| formula | symmetry | method | remark | energy of formation [eV/atom] | expt. |
|---|---|---|---|---|---|
| HgPbSSe | No. 25 | DFT (r2SCAN) | - | -0.31 | - |
| Ge7C | No. 156 | DFT-LDA | doubtful: it includes the strain energy of another functional's geometry | 0.36 | - |
| GeSi5C6 | P31m | PBE+D3(BJ) | - | -0.20 | - |
| WGeSi | No. 8 | DFT (PBEsol) | doubtful: it includes the strain energy of another functional's geometry | -0.21 | - |
| La2TiScO6 | P4/mmm | DFT (PBE) | - | -3.26 | - |
| GeSc2Te4 | Cccm | DFT-LDA | - | -0.81 | - |
| Ba2AlSbO6 | P4/mmm | DFT (r2SCAN) | - | -2.65 | - |
| Mg2Cd2SeTe3 | No. 42 | DFT (PBEsol) | - | -0.66 | - |
| strontium magnesium tungsten oxide (Sr2MgWO6) | No. 124 | DFT (r2SCAN) | - | -2.94 | - |
| iridium nickel silicide (IrNi3Si4) | No. 6 | DFT (PBEsol) | - | -0.63 | - |
| Sn2NF | No. 31 | rev-vdW-DF2 | - | -0.78 | - |
| potassium cobalt palladium fluoride (K2CoPdF6) | No. 123 | DFT (PBEsol) | - | -1.97 | - |
| Ge2SiN4 | Pm | DFT (PBE) | doubtful: it includes the strain energy of another functional's geometry | -0.29 | - |
| Pb4SSe3 | No. 25 | SCAN | doubtful: it includes the strain energy of another functional's geometry | -0.60 | - |
| strontium titanium tin oxide (Sr2TiSnO6) | No. 87 | DFT (r2SCAN) | - | -3.00 | - |
| In2CuSn | P-3m1 | DFT (PBE) | - | 0.12 | - |
| InScAlN3 | P3m1 | PET-MAD-S 1.6 (machine-learned potential) | - | -1.12 | - |
| Mg-Co-Ga compound Mg3Co2Ga | No. 227 | DFT (PBE) | - | -0.14 | - |
| AgHgAsO3 | No. 9 | r²SCAN+D3(BJ) | - | -0.70 | - |
| Ba2OTe | No. 166 | SevenNet-0 (machine-learned potential) | - | -2.03 | - |
| Co-Al compound Co3Al4 | No. 12 | DFT-LDA | doubtful: it includes the strain energy of another functional's geometry | -0.50 | - |
| Sn4GePb3 | No. 6 | LAK | doubtful: it includes the strain energy of another functional's geometry | 0.10 | - |
| gold zinc oxide (Au2ZnO4) | No. 141 | DFT (PBEsol) | - | -0.45 | - |
| CuPt-ordered In2AsSb | - | DFT (r2SCAN) | doubtful: it includes the strain energy of another functional's geometry | -0.29 | - |
| Hf3Si3N8 | No. 146 | PET-MAD-S 1.6+D3(BJ) (machine-learned potential) | - | -1.40 | - |
| YIn2BN4 | I4/mmm | MACE-MPA-0 (machine-learned potential) | - | -0.04 | - |
| tantalum sulfide (TaS) | No. 194 | SCAN | - | -0.71 | - |
| 3R-MoTe2 | - | RPBE | doubtful: it includes the strain energy of another functional's geometry | -0.25 | MoTe2 (P21/m): formation enthalpy = -84 kJ/mol (powder, 298.15 K, quoted from O'Hare and Hope) |
| AgSbSSe | R3m | DFT (PBEsol) | doubtful: it includes the strain energy of another functional's geometry | -0.04 | - |
| iron nickel boride (Fe2NiB3) | No. 63 | DFT (PBE) | - | -0.34 | - |
| LiSbSe2 | No. 8 | DFT (PBE) | - | -0.63 | - |
| lithium copper oxide (LiCuO) | No. 67 | DFT (PBEsol) | - | -1.06 | LiCuO (I4/mmm): formation enthalpy = -391.9 kJ/mol (powder, 298 K, oxide melt drop solution calorimetry) |